Simulation summary

Compound, Space group, System, Method, Remark, Result, measured
BeCd3O4, Pmn21, "Cu replacing Cd (Cu_Cd) (site 2 of 2), 1 out of 12", r2SCAN+D3(BJ)-ATM, -, computed largest energy gap near the Fermi level 0.434 eV; computed E_gap (HOMO-LUMO) 0.434 eV, -
Sn2Bi10Se9O12, P1, short dopant–dopant distance, DFT (PBEsol), -, computed largest energy gap near the Fermi level 0.819 eV; computed E_gap (HOMO-LUMO) 0.819 eV, -
MgSnC2O6, R-3, -, AM05, -, computed largest energy gap near the Fermi level 3.649 eV; computed E_gap (HOMO-LUMO) 3.649 eV, -
HfZrO4, I41md, "Bi replacing Hf (Bi_Hf), 1 out of 4", DD-r2SCANH, -, computed largest energy gap near the Fermi level 3.410 eV; computed E_gap (HOMO-LUMO) 1.712 eV; net μ_spin per cell 1 μB; highest spin moment of any atom 0.203 μB, -
TiGeO4, P21212, "Sb replacing Ge (Sb_Ge), 1 out of 8", HSE06 hybrid DFT, "doubtful: the run may have ended in a false, metastable or unconverged electronic or spin state", computed largest energy gap near the Fermi level 3.870 eV; computed E_gap (HOMO-LUMO) 0.000 eV, -
ZnBr2, P42/nmc, "Cu substituting for Zn, 1 in 8", TASK, -, computed largest energy gap near the Fermi level 4.325 eV; computed E_gap (HOMO-LUMO) 0.000 eV, -
Sr2CaPbSe4, P2/m, "Bi substituting for Pb, 1 in 4", DFT (PBEsol), -, computed largest energy gap near the Fermi level 1.897 eV; computed E_gap (HOMO-LUMO) 0.000 eV, -
CdAs2, I4122, "Pd replacing As (Pd_As), 1 out of 16", r2SCAN meta-GGA, -, computed largest energy gap near the Fermi level 0.483 eV; computed E_gap (HOMO-LUMO) 0.000 eV, undoped CdAs2 (I4122): band gap = 1.0 eV (298 K)
h-WO3, P6/mmm, "Hf replacing W (Hf_W), dopant: Hf, 11.1%", SOGGA, "doubtful: the cells may be in different spin or electronic states, so their differences needn't come from the stated change", computed largest energy gap near the Fermi level 0.674 eV, "WO3 (hexagonal, P6/mmm): optical gap = 3.17 eV (nanostructure, hydrothermal nanosheet film grown with 20% ethanol, UV-Vis Tauc plot)"
K2CuP, Cmcm, "neutral P-on-Cu antisite (P_Cu), periodic cell with 32 atoms", SCAN, -, computed largest energy gap near the Fermi level 1.023 eV; computed E_gap (HOMO-LUMO) 1.023 eV, -
Cd4ZnSeTe4, I-4m2, "Ga substituting for Cd (next to 4 Te), 1 in 20", HSE06 hybrid DFT, -, computed largest energy gap near the Fermi level 1.278 eV; computed E_gap (HOMO-LUMO) 0.000 eV, -
MgCdZn2O4, Pmm2, "neutral Zn vacancy (V_Zn), periodic cell with 32 atoms", HSE06 hybrid DFT, -, computed largest energy gap near the Fermi level 1.789 eV; computed E_gap (HOMO-LUMO) 0.270 eV; net μ_spin per cell 2 μB; highest spin moment of any atom 0.549 μB, -
BaTe, Pm-3m, -, HSE06 hybrid DFT, -, computed largest energy gap near the Fermi level 1.478 eV; computed E_gap (HOMO-LUMO) 1.478 eV, -
galena (PbS), Fm-3m, "Se replacing S (Se_S), dopant: Se, 6.25%", HSE06 hybrid DFT, -, computed largest energy gap near the Fermi level 0.858 eV; computed E_gap (HOMO-LUMO) 0.858 eV, undoped PbS (Fm-3m): band gap = 0.39 eV (300 K)
SnTeS4, -, "neutral Sn vacancy (V_Sn) in a sheet, periodic cell with 36 atoms", HISS+SOC, doubtful, computed largest energy gap near the Fermi level 0.879 eV; computed E_gap (HOMO-LUMO) 0.879 eV, -
Cu3Nb2O8, P-1, "Be substituting for Cu (site 1 of 2), 1 in 6", HSE06 hybrid DFT, not the ground state; doubtful, computed largest energy gap near the Fermi level 2.845 eV, "Cu3Nb2O8 (P-1): band gap = 2.5 eV (film, 145 nm, 295 K, UV-vis absorption edge)"
Al2O3, Pbcn, -, mTASK, -, computed largest energy gap near the Fermi level 8.410 eV; computed E_gap (HOMO-LUMO) 8.410 eV, Al2O3 (phase not stated): band gap = 8.8 eV
Cd3ZnSe2Te2, Pm, -, HSE06 hybrid DFT, -, computed largest energy gap near the Fermi level 1.358 eV; computed E_gap (HOMO-LUMO) 1.358 eV, -
Ga7NAs6, I-4m2, "Al replacing Ga (Al_Ga) (site 2 of 4), 1 out of 14", HSE06 hybrid DFT, -, computed largest energy gap near the Fermi level 1.005 eV; computed E_gap (HOMO-LUMO) 1.005 eV, -
tetragonal BaMoO4, -, "Pb replacing Mo (Pb_Mo), 1 out of 4", WC, -, computed largest energy gap near the Fermi level 2.419 eV; computed E_gap (HOMO-LUMO) 0.213 eV, "BaMoO4 (I41/a): optical gap = 4.43 eV (at an unstated temperature, by optical absorption, on a single crystal)"
CsCuZnSe2, Cmme, -, evGW@r2SCAN, -, computed largest energy gap near the Fermi level 3.553 eV; computed E_gap (HOMO-LUMO) 3.553 eV, -
CaScCuS2Te, Cmcm, "neutral Cu vacancy (V_Cu), periodic cell with 36 atoms", r2SCAN meta-GGA, -, computed largest energy gap near the Fermi level 0.392 eV; computed E_gap (HOMO-LUMO) 0.000 eV, -
AgMnO2, C2/m, "neutral O vacancy (V_O), periodic cell with 36 atoms", HSE06 hybrid DFT, not the ground state, computed largest energy gap near the Fermi level 0.892 eV; computed E_gap (HOMO-LUMO) 0.892 eV; net μ_spin per cell 36 μB; highest spin moment of any atom 3.615 μB, "undoped AgMnO2 (C2/m): band gap = 1.43 eV (powder, indirect optical transition)"
HfZr3O8, C222, "Sc substituting for Zr (site 1 of 2), 1 in 12", HSE03, -, computed largest energy gap near the Fermi level 4.040 eV; computed E_gap (HOMO-LUMO) 1.246 eV; net μ_spin per cell 1 μB; highest spin moment of any atom 0.446 μB, -
CuPN2, I-42d, "Au replacing P (Au_P), 1 out of 8", PBEsol+D3, -, computed largest energy gap near the Fermi level 1.752 eV; computed E_gap (HOMO-LUMO) 0.000 eV, -
CdGa2Se2Te2, P1, -, r2SCAN+rVV10, -, computed largest energy gap near the Fermi level 1.611 eV; computed E_gap (HOMO-LUMO) 1.611 eV, -
LaH6P3O12, P3, "Si replacing P (Si_P), 1 out of 9", DSH, doubtful, computed largest energy gap near the Fermi level 4.742 eV, -
Cs2LiSb, Cmcm, "P replacing Sb (P_Sb), 1 out of 8", r2SCAN+rVV10, -, computed largest energy gap near the Fermi level 1.283 eV; computed E_gap (HOMO-LUMO) 1.283 eV, -
BeZn4S5, I-4m2, "Cu replacing Zn (Cu_Zn) (site 2 of 2), 1 out of 20", HSE06 hybrid DFT, -, computed largest energy gap near the Fermi level 2.648 eV; computed E_gap (HOMO-LUMO) 0.982 eV; net μ_spin per cell 1 μB; highest spin moment of any atom 0.526 μB, -
Ca4Hf4O11, Pm, "La replacing Hf (La_Hf) (6-fold site), 1 out of 8", DD-RSH-CAM, -, computed largest energy gap near the Fermi level 3.193 eV; computed E_gap (HOMO-LUMO) 1.859 eV; net μ_spin per cell 1 μB; highest spin moment of any atom 0.032 μB, -
Hf2ZrTiS8, P3m1, "neutral Hf vacancy (V_Hf) (site 1 of 2), periodic cell with 36 atoms", HSE06+D3(BJ), -, computed largest energy gap near the Fermi level 1.222 eV; computed E_gap (HOMO-LUMO) 1.222 eV, -
Ga2Al3BAs6, Pm, "In replacing Ga (In_Ga) (site 2 of 2), 1 out of 4", mTASK, -, computed largest energy gap near the Fermi level 1.199 eV; computed E_gap (HOMO-LUMO) 1.199 eV, -